First-principles data

Q: What does GW (G₀W₀@HSE06) give for Al2Se5 (I4/m) (+1% uniaxial strain along [100])?
A: The calculated lowest direct band-gap energy E_dir is 2.953 eV.

Q: What does PBEsol+U give for monoclinic ordered Mg0.25Zn0.75Te (Pm)?
A: The calculated lowest direct band-gap energy E_dir is 1.354 eV.
When Mg0.25Zn0.75Te (alloy, F-43m) is measured, the band gap is 2.4 eV (UV-vis-NIR transmittance).